Calculations on sodium bromide (NaBr) (F-43m, cubic) with r²SCAN+rVV10 yield a bulk modulus K of 16 GPa. Experiment gives NaBr (Fm-3m) a bulk modulus of 19.6 GPa (adiabatic). Calculations on Sr6O7 (P4/nmm, tetragonal) with r2SCAN yield an average volume per atom of 17 Å³/atom. Calculations on Al3YC3 (P6_3/mmc, hexagonal) with r²SCAN+rVV10 yield a magnetic moment per atom of 0.0 μ_B/atom. Calculations on the (001) facet of Ga2Rh3Ti (Cmme, orthorhombic) with RPBE yield a ΔE_CO* (RPBE) of -0.70 eV. With r2SCAN, we obtain for InAl3P4 (P-43m) a magnetic moment per atom of 0.0 μ_B/atom. With r²SCAN+U, we obtain for Y3TiO6 (Ia-3) an average volume per atom of 14 Å³/atom. With r²SCAN+D4, we obtain for Y2Cu2O3HSeS (R-3m, rhombohedral) an average volume per atom of 15 Å³/atom. With r2SCAN, we obtain for the (001) facet of ZnZrAs2 (Pmmn, orthorhombic) an E_surf of 0.7 J/m^2. With r²SCAN+rVV10, we obtain for NaPrTe2 (Fd-3m) an average volume per atom of 33 Å³/atom. In experiments on NaPrTe2 (Fd-3m), the volume is 33.19 Å³/atom (diffraction). Calculations on Pa5Co22Sn3 (P3m1) with r2SCAN yield an average volume per atom of 14 Å³/atom. With r2SCAN, we obtain for the (001) facet of Bi29In31O (Cm, monoclinic) an E_surf of 0.1 J/m^2. With r2SCAN, we obtain for V2HfC2 (R-3m, rhombohedral) a modulus of rigidity (G) of 113 GPa and a Young's modulus of elasticity of 291 GPa. With PBEsol+U+V (U and V by linear response), we obtain for WAl2O6 (Pbcn, orthorhombic) (element: W) a highest PBEsol+U+V on-site magnetic moment of 0.00 μ_B. With r2SCAN, we obtain for the (010) surface of MgAlBO4 (Pnma) an E_surf of 1.5 J/m^2. Calculations on the (11-26) surface of Pt2Bi3 (R-3) with r2SCAN yield an E_surf of 0.6 J/m^2. Calculations on Al3Y5Sr3Ba4SiO18N2 (Pm, monoclinic) with r2SCAN yield an average volume per atom of 14 Å³/atom. Calculations on the (100) facet of TeSeO4 (Pmc2_1, orthorhombic) with r2SCAN yield an ionization potential (IP) of 6.8 eV. With r2SCAN, we obtain for AlGa6Zn2Ni9 (R-3, rhombohedral) an average volume per atom of 12 Å³/atom. With r2SCAN, we obtain for Sn4Ti3Hf2N3 (R3m, rhombohedral) a bulk modulus K of 131 GPa. Calculations on ZnSeO3 (Pnma) with r2SCAN yield a magnetic moment per atom of 0.0 μ_B/atom. Calculations on Al2Fe3Nb3 (C2/c, monoclinic) with r2SCAN yield a heat of formation of -0.2 eV per atom. With r2SCAN, we obtain for InSnTaS6 (P312) a crystallographic density Dx of 4.68 g/cm^3 and an energy of cohesion of 4.19 eV per atom. Calculations on CdMgAgTlSe4 (I-4, tetragonal) (no spin) with r2SCAN yield an average volume per atom of 28 Å³/atom. Calculations on Ti3Mn3Zn4O16 (R32, rhombohedral) with HSE06 yield a computed Eg (direct) of 3.77 eV, a crystallographic density Dx of 4.82 g/cm^3 and an energy relative to the most stable decomposition products of 10 meV per atom.